- Zr4Al2SbP (Pm): MACE-MPA-0 (machine-learned potential) V/N 19 A^3/atom
- NaCl-type cesium bromide, -1.5% (001) biaxial strain: hybrid DFT (HSE06) theoretical minimum direct band gap 5.457 eV [observed: unstrained CsBr (Pm-3m): band gap 7.3 eV]
- Cu$_3$Fe$_5$ (#139): DFT-LDA N(E) within ~0.2 eV of E$_F$ 0.826 states/eV per atom, electron spin polarization in an energy window around E$_F$ -57.75 %, maximum local spin moment 2.679 μB
- LaIn (#221), same cell size and shape as ThLa: r²SCAN+SOC N(E) within ~0.2 eV of E$_F$ 0.560 states/eV per atom, avg. Fermi velocity v$_F$ 4.230 10⁵ m/s
- Ge$_5$Si (#44), +1.5% (001) biaxial strain, out-of-plane dimension fixed: DFT (r2SCAN) softest optical mode frequency at q = 0 (negative if unstable) 87.03 1/cm
- BaCaYAsO6 (F-43m): MACE-MPA-0 (machine-learned potential) (remark: without LO-TO splitting) ω$_{max}$(Γ) 740 1/cm
- zinc-blende SiGe (F-43m): DFT (PBE) VRH shear modulus G 55.32 GPa, Young's modulus (Voigt–Reuss–Hill average) 133.1 GPa, total energy with respect to the R3 structure -144.1 meV atom⁻¹, Poisson's ratio (Voigt–Reuss–Hill average) 0.203, H$_V$ (empirical estimate) 8.353 GPa
- ZnAgZrC$_2$ (#119): DFT (PBE) (remark: without LO-TO splitting) ω$_{max}$(Γ) 605 1/cm
- ordered PbTe$_{0.25}$Se$_{0.75}$ (#221), -2.4% strain applied along the [111] axis: DFT (PBE) (remark: without LO-TO splitting) ω$_{max}$(Γ) 100 1/cm
- ordered Hf$_{0.5}$Ti$_{0.5}$O$_2$ (#59), under 2 GPa pressure: optB88-vdW orientationally averaged effective hole mass (harmonic average) 1.157 m_0
- W$_3$NbS$_3$Se$_5$ (#6), +3.6% (001) biaxial strain, out-of-plane dimension fixed: r²SCAN+rVV10 N(E) within ~0.4 eV of E$_F$ 0.220 states/eV per atom
- orthorhombic silicon disulfide, +0.8% (001) biaxial strain: SevenNet-0+D3(BJ) (machine-learned potential) V/N 24 A^3/atom [observed: unstrained SiS2 (Ibam): volume 24.96 Å³/atom (diffraction)]
- AlV$_4$Te$_8$ (#216): DFT (PBE) (remark: doubtful) N(E) within ~0.4 eV of E$_F$ 0.450 states/eV per atom, electron spin polarization in an energy window around E$_F$ 55.96 %
- wurtzite indium antimonide: DFT (PBE) density 5.379 g cm⁻³, nearest-neighbor distance averaged over all atoms 2.871 angstrom, lattice parameter a 4.680 angstrom, lattice constant c 7.701 angstrom, average distance from the Sb site to its 4 nearest neighbors 2.873 angstrom [observed: InSb (F-43m): density 5.789 g/cm³ (single crystal, 293 K); InSb (P63mc): a = 4.571, c = 7.522 Å (nanostructure, X-ray diffraction)]
- Ni$_4$GdMg (#216): WC magnetization M 1.1 μB/atom
- ordered Sn$_{0.2}$Si$_{0.8}$C (#82), under 3 GPa pressure: PBE0@PBE theoretical minimum direct band gap 3.636 eV
- tungsten diselenide, ultrathin sheet, uniaxial strain of +3% in the sheet plane, transverse to the shortest primitive vector: DFT (PBEsol) in-plane strain perpendicular to the loading direction -0.617 %
- Ni$_9$Fe$_2$Mn (#65), +1.5% (100) biaxial strain: PET-OMat-S (machine-learned potential) V/N 11 A^3/atom
- gallium telluride, ultrathin sheet, same cell size and shape as GaSe: DFT (PBE) theoretical energy gap 0.8 eV
- InPS$_2$Te$_2$ (#5), -2% (001) biaxial strain: PBE+D3(BJ) lattice parameter a 8.404 angstrom, lattice constant c 5.707 angstrom, density 4.495 g cm⁻³, nearest-neighbor distance averaged over all atoms 2.308 angstrom, minimum first-shell coordination distance d$_{min}$ of Te 2.518 angstrom, longest Te bond length in the first coordination shell 2.776 angstrom
- ordered PtGe$_{0.5}$Si$_{0.5}$ (#11), -0.5% (001) biaxial strain: DFT-LDA N(E) within ~0.2 eV of E$_F$ 0.250 states/eV per atom
- Ga$_4$Na (#139), uniaxially strained by +1% along [001], zero transverse strain: DFT (PBEsol) N(E) within ~0.2 eV of E$_F$ 0.208 states/eV per atom, elastic strain energy 0.797 meV atom⁻¹, uniaxial stress (tension positive) 1.193 GPa
- TiSi$_2$O$_6$ (#5), -1.2% strain applied along the [010] axis: DFT (PBEsol) (remark: doubtful) orientationally averaged effective hole mass (harmonic average) 3.106 m_0
- molybdenum mononitride (#194), -2% (0001) biaxial strain: MACE-MPA-0 (machine-learned potential) elastic strain energy 21.76 meV atom⁻¹, mean in-plane normal stress in the tension-positive convention -18.40 GPa